[HSE06] orthorhombic LiGe2N3 (Cmc2_1, orthorhombic): computed direct band gap = 4.38 eV, bandgap calculated with spin–orbit coupling (SOC) = 4.37 eV [experimental value: band gap = 4.16 eV, band gap = 3.9 eV (powder, diffuse reflectance)]
[HSEsol] cubic silver molybdate: computed direct band gap = 3.52 eV, bandgap calculated with spin–orbit coupling (SOC) = 3.43 eV, mass per unit volume = 6.34 g/cm^3 [experimental value: optical gap = 3.38 eV (the highest of five samples, the lowest being 3.30 eV, at an unstated temperature, by diffuse reflectance, on a powder), density = 6.18 g/cm³]
[HSE06] monoclinic CsTeO2F (Cm, monoclinic): computed direct band gap = 3.25 eV, bandgap calculated with spin–orbit coupling (SOC) = 3.25 eV
[HSE06] NaLiBi2Se4 (R3m): computed direct band gap = 1.54 eV
[HSE06] CaPd3Ti4O12 (Im-3): computed direct band gap = 2.14 eV
[HSE06] tetragonal Cu2SrSiSe4 (I-42m, tetragonal): computed direct band gap = 1.70 eV
[HSE06] monoclinic Ti2HfO6 (C2/m, monoclinic): computed direct band gap = 4.57 eV
[HSE06] tetragonal AlGaZnGeN4 (I-4, tetragonal): computed direct band gap = 3.69 eV, bandgap calculated with spin–orbit coupling (SOC) = 3.69 eV, mass per unit volume = 5.44 g/cm^3, E_compound − E_competing phases = 11 meV per atom
[HSE06] trigonal TaO2F (tantalum dioxyfluoride) (P3_121, trigonal): computed direct band gap = 4.85 eV [experimental value: TaO2F (Pm-3m): optical gap = 4.1 eV (powder, diffuse reflectance)]
[HSE06] orthorhombic Ta2HfPtBa3RbCsO13 (Cmcm, orthorhombic): computed direct band gap = 3.06 eV
[r²SCANh] wolframite-type MgWO4 (P2/c): computed direct band gap = 4.77 eV, bandgap calculated with spin–orbit coupling (SOC) = 4.69 eV, mass per unit volume = 6.95 g/cm^3, E_compound − E_competing phases = -101 meV per atom [experimental value: band gap = 4.06 eV (wolframite, monoclinic), density = 6.89 g/cm³]
[HSE06] tetragonal Sn3O4 (tritin tetroxide) (P4_2/mbc, tetragonal): computed direct band gap = 2.46 eV, bandgap calculated with spin–orbit coupling (SOC) = 2.35 eV [experimental value: Sn3O4 (phase not stated): band gap = 2.9 eV (approximate value)]
[HSE06] rhombohedral Al2O3 (alumina) (R-3, rhombohedral): computed direct band gap = 4.28 eV [experimental value: Al2O3 (R-3c): band gap = 8.8 eV]
[HSE06] orthorhombic TiNaKGeO5 (Cmme, orthorhombic): computed direct band gap = 5.27 eV, bandgap calculated with spin–orbit coupling (SOC) = 5.13 eV
[HSE06] monoclinic TaAu3Mg2O6 (C2/m, monoclinic): computed direct band gap = 2.18 eV, mass per unit volume = 9.79 g/cm^3
[HSE06] rhombohedral RaBON (R3c, rhombohedral): computed direct band gap = 3.53 eV